Task: estimate the PBEsol result for Al₃Sc₂YN₆ (C2/m, monoclinic) ((001) in-plane biaxial strain of +1%).
Answer: hole eff. mass (directional harmonic avg.) 0.465 mₑ, ΔE vs. the undeformed cell 2.936 meV/atom and direction-averaged in-plane stress σip (positive for tension) 4.596 GPa

Task: estimate the PBE+D4 result for AlGaO₃ (R3m, rhombohedral) ((0001) in-plane biaxial strain of +1%).
Answer: hole eff. mass (directional harmonic avg.) 0.745 mₑ, ΔE vs. the undeformed cell 2.817 meV/atom and direction-averaged in-plane stress σip (positive for tension) 4.625 GPa

Task: estimate the PBEsol result for TaBiSr₂O₆ (Pmm2, orthorhombic) (at a pressure of 2 GPa) (remark: doubtful).
Answer: hole eff. mass (directional harmonic avg.) 1.188 mₑ

Task: estimate the PBE result for cubic perovskite CdKF₃ (remark: doubtful).
Answer: hole eff. mass (directional harmonic avg.) 1.075 mₑ

Q: What does PBE give for K2Se3 (Cmc21) (-2% biaxial strain in the (010) plane)?
A: The hole eff. mass (directional harmonic avg.) is 1.474 mₑ, the ΔE vs. the undeformed cell is 3.027 meV/atom and the direction-averaged in-plane stress σip (positive for tension) is -0.648 GPa.

Task: estimate the PBE+U result for a 2D form of CrOBr (biaxially strained in plane by +3%).
Answer: hole eff. mass (directional harmonic avg.) 0.937 mₑ, largest local magnetic moment (spin contribution) 3.055 μ_B, ΔE vs. the undeformed cell 19.03 meV/atom and average in-plane stress σ2D (+ tensile, − compressive) 4.377 N/m

Q: What does PBE give for ordered W₀.₅Mo₀.₅Te₂ (Pmmn, orthorhombic) (uniaxially strained by +1.5% along [001])?
A: The hole eff. mass (directional harmonic avg.) is 1.354 mₑ.

Q: What does LDA give for Y₂O₃ (P2₁/m, monoclinic)?
A: The hole eff. mass (directional harmonic avg.) is 1.159 mₑ.

Q: What does PW91 give for GaPbLi₃Te₄ (P4̄3m, cubic) (remark: doubtful)?
A: The hole eff. mass (directional harmonic avg.) is 0.512 mₑ.

Q: What does LDA give for ZrSiN₂O (Cc, monoclinic) (remark: doubtful)?
A: The hole eff. mass (directional harmonic avg.) is 1.868 mₑ.

Q: What does rev-vdW-DF2 give for ordered Hf₀.₂₅Zr₀.₅Ti₀.₂₅O₂ (I4̄2m, tetragonal) (uniaxially strained by +1.5% along [110])?
A: The hole eff. mass (directional harmonic avg.) is 1.674 mₑ.

Task: estimate the PBE result for TiSi₃O₈ (C2/m, monoclinic) (+2.25% biaxial strain in (010), no Poisson relaxation).
Answer: hole eff. mass (directional harmonic avg.) 1.690 mₑ, ΔE vs. the undeformed cell 12.54 meV/atom and direction-averaged in-plane stress σip (positive for tension) 9.713 GPa

Q: What does LDA give for ordered Sn₁.₅Si₁.₅N₄ (Pm, monoclinic) (remark: doubtful)?
A: The hole eff. mass (directional harmonic avg.) is 2.154 mₑ.

Q: What does PBE+D3(BJ) give for Zn₂AsI (R3m, rhombohedral)?
A: The hole eff. mass (directional harmonic avg.) is 0.129 mₑ.

In experiments on WS2 (single layer, P63/mmc), the hole mass is 0.4 m_e (monolayer, film, 110 K, ARPES).
Q: What does PBE+D3(BJ) give for 3R-WS₂ (R3m, rhombohedral)?
A: The hole eff. mass (directional harmonic avg.) is 0.625 mₑ.

Task: estimate the rev-vdW-DF2 result for CrWSe₄ (P6̄m2, hexagonal).
Answer: hole eff. mass (directional harmonic avg.) 1.401 mₑ

Q: What does PBEsol give for SnHf₃O₈ (Pm3̄m, cubic)?
A: The hole eff. mass (directional harmonic avg.) is 0.912 mₑ.

As measured, unstrained TiO2 (anatase, I41/amd) has a hole mass of 0.8 m_e (298 K).
Q: What does PBEsol+U give for TiO₂ (P3₂21, trigonal) (uniaxially strained by +1.6% along [11̄00]) (remark: doubtful)?
A: The hole eff. mass (directional harmonic avg.) is 1.745 mₑ.

Task: estimate the vdW-DF result for Zn₂MgO₃ (Imm2, orthorhombic) (uniaxially strained by +1% along [010]).
Answer: hole eff. mass (directional harmonic avg.) 0.744 mₑ

Q: What does LDA give for SnZrCa₂O₆ (P4/mmm, tetragonal) (remark: doubtful)?
A: The hole eff. mass (directional harmonic avg.) is 1.134 mₑ.

Q: What does r2SCAN+rVV10 give for LiCsH₄SO₅ (Cm, monoclinic) ((001) in-plane biaxial strain of -3%)?
A: The hole eff. mass (directional harmonic avg.) is 3.192 mₑ.

Q: What does revPBE give for Al₄PbCaSe₈ (P422, tetragonal)?
A: The hole eff. mass (directional harmonic avg.) is 1.090 mₑ.

Task: estimate the vdW-DF-cx result for TiSiC₂ (P6₃mc, hexagonal) (remark: doubtful).
Answer: hole eff. mass (directional harmonic avg.) 1.563 mₑ

Task: estimate the rev-vdW-DF2 result for Zn3SeTe2 (P3m1).
Answer: hole eff. mass (directional harmonic avg.) 0.203 mₑ

Q: What does PBEsol give for HfSrO₃ (Pm3̄m, cubic) (at a pressure of 20 GPa) (remark: doubtful)?
A: The hole eff. mass (directional harmonic avg.) is 1.130 mₑ.

Q: What does r2SCAN give for low quartz (SiO₂) (+2.4% biaxial strain in (0001), no Poisson relaxation) (remark: doubtful)?
A: The hole eff. mass (directional harmonic avg.) is 3.553 mₑ.

Task: estimate the RPBE result for TiLi₄S₃O (Cmc2₁, orthorhombic).
Answer: hole eff. mass (directional harmonic avg.) 1.083 mₑ

Task: estimate the PBEsol result for hexagonal H₄NF (remark: doubtful).
Answer: hole eff. mass (directional harmonic avg.) 7.205 mₑ

Task: estimate the optB88-vdW result for ordered CdS₀.₁Se₀.₉ (Cm, monoclinic) (shear strain of +1.5% between the [010] and [100] directions).
Answer: hole eff. mass (directional harmonic avg.) 0.173 mₑ

Q: What does r2SCAN+D3(BJ) give for HgAgAsO₃ (Cc, monoclinic) (remark: doubtful)?
A: The hole eff. mass (directional harmonic avg.) is 2.704 mₑ.

Q: What does r2SCAN give for Cu₃SbS₄ (I4̄3m, cubic) (in the Na₃SbS₄ lattice) (remark: doubtful: the gap is so narrow that the bands may be inverted)?
A: The hole eff. mass (directional harmonic avg.) is 4.699 mₑ.

Q: What does RPBE give for zinc-blende Si₀.₅Ge₀.₅?
A: The hole eff. mass (directional harmonic avg.) is 0.131 mₑ.